{"compound": "magnesium monosulfide", "space_group": "P63mc, no. 186", "method": "HSE06@PBE", "calculated electronic band gap [eV]": 4.4}
{"compound": "B1 Ga1 N2", "space_group": "R3m, no. 160", "system": "(11-20) face, slab thickness = 8.6 Å", "method": "HSE06@PBE", "calculated electronic band gap [eV]": 3.4}
{"compound": "zinc-blende CuCl", "space_group": "F-43m", "system": "(110) surface, 5.6 Å film", "method": "HSE06 hybrid DFT", "calculated electronic band gap [eV]": 3.0, "experiment": "bulk CuCl (zincblende, F-43m): band gap = 3.43 eV (4.2 K, direct)"}
{"compound": "lonsdaleite (carbon)", "space_group": "P63/mmc, no. 194", "system": "(10-10) face, film thickness: 13.1 Å, termination: H", "method": "DFT (PBE)", "calculated electronic band gap [eV]": 2.0, "experiment": "bulk C (phase not stated): band gap = 5.5 eV (indirect)"}
{"compound": "caesium hexafluoroarsenate", "space_group": "R-3, no. 148", "system": "(11-20) face, slab thickness = 3.7 Å", "method": "r2SCAN meta-GGA", "calculated electronic band gap [eV]": 6.8}
{"compound": "zinc-blende gallium mononitride", "system": "(1 1 0) face, slab thickness = 8.0 Å", "method": "vdW-DF-cx", "calculated electronic band gap [eV]": 1.4, "experiment": "bulk GaN (zincblende, F-43m): band gap = 3.3 eV (0 K, direct)"}
{"compound": "WZ aluminium arsenide", "system": "(10-10) face, slab thickness = 10.4 Å", "method": "HSE06 hybrid DFT", "calculated electronic band gap [eV]": 2.2, "experiment": "bulk AlAs (zincblende, F-43m): band gap = 2.15 eV (298 K)"}
{"compound": "MgCoO2", "space_group": "Pmn21", "system": "(100) surface, 8.2 Å film", "method": "DFT (PBE)", "remark": "not the ground state; doubtful: the gap is so narrow that the bands may be crossed or inverted", "calculated electronic band gap [eV]": 0.0}
{"compound": "B1 In1 P2", "space_group": "R3m, no. 160", "system": "(11-20) face, slab thickness = 5.4 Å", "method": "DFT (PBE)", "calculated electronic band gap [eV]": 0.2}
{"compound": "As2 Ba1 Cu2", "space_group": "I4/mmm, no. 139", "method": "optB88-vdW", "calculated electronic band gap [eV]": 0.0}
{"compound": "MgWO4", "space_group": "I41/amd", "method": "PBE0@PBE", "calculated electronic band gap [eV]": 6.9, "experiment": "MgWO4 (P2/c): band gap = 4.95 eV (77 K, excitation threshold of thermally stimulated luminescence)"}
{"compound": "TaW2", "system": "(10-10) film, about 8 Å thick ({211} on the underlying cubic axes), with Re for the outermost W", "method": "LDA (VWN)", "calculated electronic band gap [eV]": 0.0}